Task: estimate the PBE result for trigonal Mg1 O2 Zn1 in P3m1 (+1.2% biaxial strain in the (0001) plane).
Answer: lattice constant a 3.339 Å, lattice constant c 5.141 Å, density 4.070 g/cm³, mean distance to the nearest neighbour 2.005 Å, shortest distance from Mg to its first shell of neighbours 1.997 Å and longest distance from Mg to its first shell of neighbours 2.010 Å

Q: What does PET-OMat-S+D3(BJ) (machine-learned potential) give for trigonal B2 Br8 Mg1 in P-3m1 (remark: without LO-TO splitting)?
A: The highest zone-center phonon is 630 cm⁻¹.

Q: What does PBEsol give for hexagonal Ag3 Sb1 in P-6m2?
A: The density is 9.628 g/cm³, the mean distance to the nearest neighbour is 2.890 Å, the lattice constant a is 3.068 Å, the lattice constant c is 9.424 Å and the shortest distance from Ag to another atom is 2.832 Å.
In experiments on Ag3 Sb1 (dyscrasite), the density is 9.74 g/cm³ (given as specific gravity).

Q: What does r2SCAN give for rhombohedral Ge3 Hf3 N8 in R3?
A: The mean electronic relative permittivity is 6.209 and the long-wavelength refractive index (mean over directions) is 2.492.

Task: estimate the SCAN result for monoclinic Hf1 N3 Ti2 in C2/m (remark: doubtful: it includes the strain energy of another functional's geometry).
Answer: formation energy -1.97 eV per atom

Q: What does LDA give for monoclinic Ga1 In3 S4 in Pm?
A: The hole mass (harmonic mean over directions) is 0.256 m_e.

Q: What does PBE give for trigonal La1 N3 Sc2 in P-3m1?
A: The lowest optical phonon at the zone centre (negative if imaginary) is 71.66 cm⁻¹.

Q: What does WC give for GdCu5 in P6/mmm?
A: The density of states within about 0.2 eV of the Fermi level is 0.590 states/eV per atom and the spin polarisation near the Fermi level is 2.32 %.

Task: estimate the r2SCAN result for monoclinic In1 N4 Sc3 in C2/m (C2/m order with 42% unlike pairs).
Answer: energy relative to the C2/m order with 46% unlike pairs 3.119 meV/atom

Q: What does PBEsol give for tetragonal Ba2 Cu3 O8 Y1 in P4/mmm (at 2 GPa)?
A: The density of states within about 0.4 eV of the Fermi level is 0.505 states/eV per atom.

Task: estimate the PBEsol result for tetragonal Hf1 O4 Sn1 in P4/mmm.
Answer: calculated smallest direct gap 0.883 eV

Task: estimate the LDA result for MoO3-II in P21/m (+0.5% uniaxial strain along [010]).
Answer: energy relative to the unstrained cell 0.252 meV/atom and uniaxial stress, positive in tension 1.371 GPa

Q: What does PBE give for tetragonal lithium hexafluoromanganate(IV) in P42/mnm (remark: doubtful: it includes the strain energy of another functional's geometry)?
A: The energy relative to the P-3m1 structure is -31.17 meV/atom.

Q: What does GW (G0W0@PBE) give for orthorhombic Ca1 F4 Mg1 in Cmmm (+3.6% uniaxial strain along [100])?
A: The calculated smallest direct gap is 10.46 eV.

Q: What does GLLB-SC give for alpha-germanium monosulfide (-1.2% biaxial strain in the (100) plane)?
A: The hole mass (harmonic mean over directions) is 0.577 m_e.
Experimentally, unstrained GeS (orthorhombic layered, Pnma) has a hole mass of 1.59 m_e (along b, 77 K, ARPES).

Task: estimate the PBEsol result for triclinic F12 Hg1 Pt2 Zn1 in P-1.
Answer: electron effective mass 2.73 electron masses